First-principles data

compound  symmetry  system  functional  remark  result  expt.
Rb5Cl4I  C2/m  -  DFT-PBEsol  -  GH 7.59 GPa; isotropic Young's modulus in the Voigt–Reuss–Hill (VRH) scheme 19.49 GPa; Poisson's ratio (Hill) 0.284; longitudinal acoustic velocity (polycrystalline average) 2.849 km/s; aggregate shear-wave velocity VS 1.565 km/s  -
W3Ta3Al2  Pmm2  -  DFT-PBEsol  -  density of states within about 0.4 eV of the Fermi energy 0.856 states/eV per atom; GH 91.47 GPa; isotropic Young's modulus in the Voigt–Reuss–Hill (VRH) scheme 241.8 GPa; maximum phonon frequency at Γ (simulation cell) 335.2 cm⁻¹; Poisson's ratio (Hill) 0.322; longitudinal acoustic velocity (polycrystalline average) 4.842 km/s  -
WCo2Ni  I-4m2  (100) surface, 7.1 Å film  hybrid DFT (HSE06)  -  density of states within about 0.2 eV of the Fermi energy 0.381 states/eV per atom; spin polarization near the Fermi level 57.67 %; largest local magnetic moment (spin contribution) 2.038 μ_B  -
BiTi₇  No. 139  Mn(Ti) (next to 4 Bi and 8 Ti), 1-in-28 replacement  DFT (r2SCAN)  doubtful: the cells may be in different spin or electronic states, so their differences needn't come from the stated change  substitution energy -0.24 eV  -
SnNb₁₄Ta  No. 123  Va(Nb) (q = 0) (site 4 of 5), 32-atom cell, chemical potentials of the pure elements  r2SCAN+SOC  doubtful: it includes the strain energy of another functional's geometry  energy of formation 2.37 eV  -
Ti₆Zr₂Si₇Ge  No. 8  Va(Zr) (q = 0), 32-atom supercell  DFT (r2SCAN)  -  density of states within about 0.4 eV of the Fermi energy 0.453 states/eV per atom  -
IrAg8  I4/mmm  -  DFT-PBEsol  -  density of states within about 0.4 eV of the Fermi energy 0.469 states/eV per atom  -
Ni₂Zr₃Sc₂(110) surface  No. 12  9.3 Å thin film  PET-OMat-S (machine-learned potential)  -  surface energy per unit area 1.52 J/m2  -
MoSeTe  No. 44  nanosheet, layer count 1  rVV10  -  cleavage energy 0.46 J/m2  -
PtIn5  P21/m  (100) surface, 12.5 Å film  hybrid DFT (HSE06)  -  theoretical band gap 0.00 eV  -
perovskite strontium ferrate(IV)  -  -  PET-OMat-S (machine-learned potential)  -  B0 128 GPa  bulk modulus = 146 GPa
gold  No. 229  Fe(Au), 1-in-32 replacement  DFT-PBEsol  -  substitution energy 0.70 eV  -